Simulation summary

FePb₂AsO₆ in No. 225, pressurized to 5 GPa | GGA-PBEsol | largest local spin magnetic moment μ_spin: 3.879 μ_B
Cd2FeO6, sheet | GGA-PBEsol (remark: doubtful: the run may have ended in a false, metastable or unconverged electronic or spin state) | net magnetic moment μ: 0.28 μB per atom
AlCu in P4/mmm | PBE+D3 | lowest q = 0 optical phonon frequency ν_opt (minus sign if imaginary): 236.7 1/cm
layered LiNiO2 in R-3m | GGA-PBEsol | polycrystalline P-wave velocity: 6.163 km/s | aggregate shear-wave velocity VS: 2.740 km/s | ΘD (elastic): 455.5 K
zinc-blende VN | LDA | volume per atom: 10.3 Å^3/atom [lab value: VN (Fm-3m): volume 8.77 Å³/atom (diffraction)]
tantalum platinum selenide (TaPtSe₄) in No. 12, pressurized to 1 GPa | LDA | volume per atom: 21.0 Å^3/atom
Mo₂S₃Se in No. 156 | LDA | calculated electronic band gap: 0.61 eV [lab value: Mo2S3Se (alloy, P63/mmc): optical gap 1.79 eV (1 layer, photoluminescence)]
InAlS3 in P63/mmc | GGA-PBE | volume per atom: 21.1 Å^3/atom
magnesium hafnium oxide (MgHf₂O₅) in No. 63 | GGA-PBEsol | average electron effective mass: 0.48 mₑ
Ti-Ru-Al compound TiRu₂Al in No. 123, under uniaxial strain of +3% in the [001] direction | r2SCAN+D3(BJ) | lowest q = 0 optical phonon frequency ν_opt (minus sign if imaginary): 159.0 1/cm
In4GaAlN6 in Cm, -3.6% uniaxial strain along [100] | HSE06@PBE | calculated electronic band gap: 1.53 eV
LuScSi2Se7 in C2, at 8 GPa | PW91 | average electron effective mass: 0.50 mₑ
manganese sulfide (MnS) in No. 166, -3.6% equibiaxial strain in (0001) | SevenNet-0 (machine-learned potential) | volume per atom: 16.0 Å^3/atom [lab value: unstrained MnS (F-43m): volume 21.95 Å³/atom (diffraction)]
beryllium cadmium oxide (BeCd₃O₄) in No. 121, in the BeZn₃O₄ lattice | GGA-PBEsol | average nearest-neighbour interatomic distance: 1.713 Å | mean distance d_avg of the 4 nearest atoms from the Cd site: 2.042 Å
hafnium zirconium titanium oxide (HfZr₂TiO₈) in No. 6, -1.5% equibiaxial strain in (001) | GGA-PBEsol | distance from titanium to the furthest atom in its first coordination sphere: 1.988 Å | (001) out-of-plane strain: 2.403 %
Pt₃Se₄S₂ in No. 146, +2% equibiaxial strain in (0001) | rev-vdW-DF2 | calculated electronic band gap: 0.00 eV